Calculated properties

When GaAlO3 (Cm) (+1% biaxial strain in the (001) plane) is calculated with DFT-PBEsol, the computed direct gap E_g,dir is 3.153 eV. Measurements on GaAlO3 (alloy, R-3c) find a band gap of 6.45 eV (film, XPS energy-loss onset).

When KY2CuS4 (Cmcm) (-1% biaxial strain in the (001) plane) is calculated with DFT-PBEsol, the computed direct gap E_g,dir is 0.942 eV.

We ran GW (G0W0@PBE) on MgCN₂ (#166) and found that its computed direct gap E_g,dir is 6.504 eV.

We ran HSE06@PBE on CaB₂PtO₆ (#148) (+1.5% (101̄0) biaxial strain) and found that its computed direct gap E_g,dir is 3.946 eV.

We ran B3LYP on the magnesium zirconium oxide MgZrO₃ (#99) and found that its computed direct gap E_g,dir is 4.656 eV.

When ordered Hf₀.₅Zr₀.₅O₂ (#12) (-0.5% (010) biaxial strain) is calculated with DFT-PBE, the computed direct gap E_g,dir is 3.655 eV.

We ran HSEsol on SnSi2O6 (C222) (on the lattice of TiSi2O6) and found that its computed direct gap E_g,dir is 4.992 eV.

When zinc-blende AlN is calculated with DFT (LDA), the computed direct gap E_g,dir is 4.108 eV. In experiments on AlN (F-43m), the smallest direct gap is 5.93 eV (film, spectroscopic ellipsometry).

When CuAuClI (#25) is calculated with SCAN (remark: doubtful: the gap is so narrow that the bands may be crossed or inverted), the computed direct gap E_g,dir is 0.092 eV.

We ran r2SCAN+D3(BJ) on CuAu-ordered In₀.₅Ga₀.₅P (#115) and found that its computed direct gap E_g,dir is 1.197 eV. In the lab, In0.5Ga0.5P (alloy, F-43m) shows a band gap of 1.9 eV (295 K).

We ran GW (G0W0@PBE) on the hafnium tin oxide HfSnO₄ (#123) and found that its computed direct gap E_g,dir is 1.968 eV.

We ran HSEsol on SrV2O6 (Fm-3m) (on the lattice of CaV2O6) and found that its computed direct gap E_g,dir is 0.837 eV.